{"compound": "thallium monoselenide", "space_group": "P6_3/mmc", "system": "wurtzite input cell", "method": "hybrid DFT (HSE06)", "computed E_gap [eV]": 0.00, "lab value": "TlSe (I4/mcm): band gap 0.74 eV"}
{"compound": "ordered Hf0.5Zr0.5Si0.5Ge0.5O4", "space_group": "I-4m2", "method": "PBE+rVV10L", "computed E_gap [eV]": 4.65}